Calculated properties

FrRbK2Br3Cl (Pm, monoclinic) by LAK (remark: doubtful: it includes the strain energy of another functional's geometry) => energy of formation -2.1 eV per atom
indium monotelluride (InTe) (I4/mcm, tetragonal) by WC (remark: doubtful: it includes the strain energy of another functional's geometry) => energy of formation -0.3 eV per atom [observed: formation enthalpy = -17.2 kcal/mol (298 K)]
RuRh2Pt (I4/mmm) by hybrid DFT (HSE06) (remark: doubtful: it includes the strain energy of another functional's geometry) => energy of formation 0.0 eV per atom
VWMoGe6 (Fmm2) by DFT (r2SCAN) => energy of formation 0.0 eV per atom
Hf2ZrFe (Cmc21, orthorhombic) by SevenNet-0 (machine-learned potential) => energy of formation -0.2 eV per atom
La2InGaO6 (P21/c, monoclinic) by BLYP (remark: doubtful: it includes the strain energy of another functional's geometry) => energy of formation -2.6 eV per atom
Ti3Al (I4/mmm) by DFT (LDA) (remark: doubtful: it includes the strain energy of another functional's geometry) => energy of formation -0.2 eV per atom [observed: Ti3Al (P63/mmc): formation enthalpy = -100 kJ/mol]
BaSrBiAt (R3m, rhombohedral) by DFT (r2SCAN) => energy of formation -1.6 eV per atom
RuAg6Pd2 (Immm, orthorhombic) by optB88-vdW (remark: doubtful: it includes the strain energy of another functional's geometry) => energy of formation 0.2 eV per atom
Zr4Ag3Pd5Sn4 (P-43m) by DFT (r2SCAN) => energy of formation -0.5 eV per atom
TaNi2Te2 (Pnma, orthorhombic), isolated sheet, 1-layer-thick film by r2SCAN+D3(BJ) => energy of formation -0.3 eV per atom
BaAgSi (Immm, orthorhombic) by DFT (PBEsol) => energy of formation -0.4 eV per atom
Rb2TeO2F4 (C2/m) by hybrid DFT (HSE06) => energy of formation -2.1 eV per atom
Ta2Nb2Ru (I4/mmm, tetragonal) by SevenNet-l3i5 (machine-learned potential) => energy of formation -0.2 eV per atom
Pd3Au (I4/mmm) by MACE-MPA-0 (machine-learned potential) => energy of formation 0.0 eV per atom
Sr4Ir4Ga2SiGe (I4mm, tetragonal) by BEEF-vdW => energy of formation -0.6 eV per atom